Calculations on Sb incorporated on the Si sublattice in SiWO$_5$ in C2/c (1/4 substitution) with revTPSS yield a theoretical largest E$_g$ near the Fermi energy of 2.123 eV and a theoretical E$_{LUMO}$ − E$_{HOMO}$ of 0.102 eV. Calculations on neutral antisite Hg on the Li sublattice in LiHg$_2$AlSe$_4$ in I$\bar{4}$ (cell size N$_{atoms}$ = 40) with HSE06 yield a theoretical largest E$_g$ near the Fermi energy of 1.589 eV and a theoretical E$_{LUMO}$ − E$_{HOMO}$ of 0.000 eV. With HSE06+D3(BJ), we obtain for a neutral vacant Br site (1-fold site) in VS$_2$N$_3$Br$_2$ in P$\bar{1}$ (cell size N$_{atoms}$ = 32) (remark: doubtful: the cells may be in different spin or electronic states, so their differences needn't come from the stated change) a theoretical largest E$_g$ near the Fermi energy of 1.418 eV and a theoretical E$_{LUMO}$ − E$_{HOMO}$ of 1.418 eV. Experiment gives undoped SrNbNO2 (alloy, I4/mcm) a band gap of 1.9 eV (optical absorption edge). With PBE0, we obtain for As incorporated on the N sublattice in SrNbNO$_2$ in Ima2 (1/6 substitution) a theoretical largest E$_g$ near the Fermi energy of 2.110 eV and a theoretical E$_{LUMO}$ − E$_{HOMO}$ of 2.110 eV. Calculations on Sr3IrO6 in R-3 with revPBE0 (remark: not the ground state) yield a theoretical largest E$_g$ near the Fermi energy of 2.804 eV, a theoretical E$_{LUMO}$ − E$_{HOMO}$ of 2.804 eV and a largest single-site spin moment (m$_{max}$) of 1.507 μB. Calculations on neutral antisite Al on the Sb sublattice in GaAl$_2$As$_2$Sb in Imm2 (cell size N$_{atoms}$ = 30) with HSE06 yield a theoretical largest E$_g$ near the Fermi energy of 0.744 eV and a theoretical E$_{LUMO}$ − E$_{HOMO}$ of 0.000 eV. Calculations on an ultrathin sheet of PtSSe with HSE06 yield a theoretical largest E$_g$ near the Fermi energy of 2.342 eV and a theoretical E$_{LUMO}$ − E$_{HOMO}$ of 2.342 eV. When undoped KH2PO4 (tetragonal paraelectric, I-42d) is measured, the band gap is 7.6 eV. Calculations on Si incorporated on the P sublattice in KH$_2$PO$_4$ in Fdd2 (1/4 substitution) with HSE06 yield a theoretical largest E$_g$ near the Fermi energy of 4.699 eV, a theoretical E$_{LUMO}$ − E$_{HOMO}$ of 2.174 eV, a total spin magnetic moment of the cell of 1 μB and a largest single-site spin moment (m$_{max}$) of 0.405 μB. Calculations on Cu incorporated on the Sn sublattice in Tl$_2$CdSnCl$_6$ in R3 (1/4 substitution) with HSE06 (remark: doubtful: a missing or small moment may come from starting with too little spin, or none) yield a theoretical largest E$_g$ near the Fermi energy of 2.778 eV and a theoretical E$_{LUMO}$ − E$_{HOMO}$ of 0.000 eV. Experimentally, undoped YCuO2 (phase not stated) has an optical gap of 3.5 eV. With HSE06, we obtain for H incorporated on the O sublattice in delafossite YCuO$_2$ in R$\bar{3}$m (1/14 substitution) a theoretical largest E$_g$ near the Fermi energy of 3.401 eV and a theoretical E$_{LUMO}$ − E$_{HOMO}$ of 0.000 eV. Calculations on Zn3Mo2O9 in P21/m with HSE06 yield a theoretical largest E$_g$ near the Fermi energy of 4.794 eV and a theoretical E$_{LUMO}$ − E$_{HOMO}$ of 4.794 eV. Experimentally, ScVO4 (I41/amd) has an optical gap of 3.49 eV (77 K, lowest band of the luminescence excitation spectrum). Calculations on scheelite-type ScVO$_4$ with DD-RSH-CAM yield a theoretical largest E$_g$ near the Fermi energy of 5.076 eV and a theoretical E$_{LUMO}$ − E$_{HOMO}$ of 5.076 eV. When undoped AgInS2 (chalcopyrite, I-42d) is measured, the band gap is 1.9 eV (298 K, low-temperature form). With r2SCANh, we obtain for Ga incorporated on the Ag sublattice in tetragonal AgInS$_2$ (1/8 substitution) (remark: doubtful) a theoretical largest E$_g$ near the Fermi energy of 0.509 eV. Measurements on MgZn3O4 (alloy, P63mc) find a band gap of 3.83 eV (film, optical absorption). With vdW-DF3-opt1, we obtain for neutral antisite Zn on the Mg sublattice in MgZn$_3$O$_4$ in Cmmm (cell size N$_{atoms}$ = 32) a theoretical largest E$_g$ near the Fermi energy of 1.190 eV and a theoretical E$_{LUMO}$ − E$_{HOMO}$ of 1.190 eV. With HSE06, we obtain for Cs6Li9S2Br13 in P1 (middle pair) a theoretical largest E$_g$ near the Fermi energy of 3.599 eV, a theoretical E$_{LUMO}$ − E$_{HOMO}$ of 3.599 eV and a pairwise interaction energy ΔE$_{int}$ (positive = repulsive) of -1.829 eV. Calculations on a neutral Cl$_{\mathrm{i}}$ center in Cl6 K2 Na1 Sb1 in R3 (supercell of 30 atoms) with RS-DDH yield a theoretical largest E$_g$ near the Fermi energy of 2.978 eV, a theoretical E$_{LUMO}$ − E$_{HOMO}$ of 2.182 eV, a total spin magnetic moment of the cell of 1 μB and a largest single-site spin moment (m$_{max}$) of 0.218 μB. With WC, we obtain for a sheet of TlOCl a theoretical largest E$_g$ near the Fermi energy of 1.176 eV and a theoretical E$_{LUMO}$ − E$_{HOMO}$ of 1.176 eV. With r2SCAN0, we obtain for Rb4IrO4 in C2/m a theoretical largest E$_g$ near the Fermi energy of 3.490 eV, a theoretical E$_{LUMO}$ − E$_{HOMO}$ of 3.490 eV and a largest single-site spin moment (m$_{max}$) of 1.483 μB. Calculations on Ag4Zn2Sn2S2Te5I in P1 (far pair) with HSE06 (remark: doubtful) yield a theoretical largest E$_g$ near the Fermi energy of 0.502 eV. With DD-r2SCANH, we obtain for a neutral vacant Cr site in CrAsSe in Pca2$_1$ (cell size N$_{atoms}$ = 24) a theoretical largest E$_g$ near the Fermi energy of 0.527 eV, a theoretical E$_{LUMO}$ − E$_{HOMO}$ of 0.527 eV, a total spin magnetic moment of the cell of 18 μB and a largest single-site spin moment (m$_{max}$) of 3.126 μB. With HSE06, we obtain for In incorporated on the Ti sublattice (site 3 of 3) in PbTi$_3$O$_7$ in P2$_1$/m (1/12 substitution) (remark: doubtful) a theoretical largest E$_g$ near the Fermi energy of 2.748 eV, a total spin magnetic moment of the cell of 0.500 μB and a largest single-site spin moment (m$_{max}$) of 0.053 μB. With DSH, we obtain for the neutral Te self-interstitial in AgMnInTe$_3$ in P1 (cell size N$_{atoms}$ = 36) a theoretical largest E$_g$ near the Fermi energy of 1.381 eV, a theoretical E$_{LUMO}$ − E$_{HOMO}$ of 1.381 eV, a total spin magnetic moment of the cell of 0.000 μB and a largest single-site spin moment (m$_{max}$) of 4.735 μB. Measurements on undoped AgGaTe2 (I-42d) find a band gap of 1.15 eV. Calculations on Al incorporated on the Ag sublattice in chalcopyrite AgGaTe$_2$ (1/8 substitution) with HSE06 yield a theoretical largest E$_g$ near the Fermi energy of 0.786 eV and a theoretical E$_{LUMO}$ − E$_{HOMO}$ of 0.000 eV. Experiment gives undoped ZnSiAs2 (chalcopyrite, I-42d) a band gap of 1.7 eV (300 K, direct). With DD-PBE0, we obtain for Hf incorporated on the Zn sublattice in chalcopyrite ZnSiAs$_2$ (10% Hf doping) a theoretical largest E$_g$ near the Fermi energy of 0.841 eV, a total spin magnetic moment of the cell of 2 μB and a largest single-site spin moment (m$_{max}$) of 0.608 μB.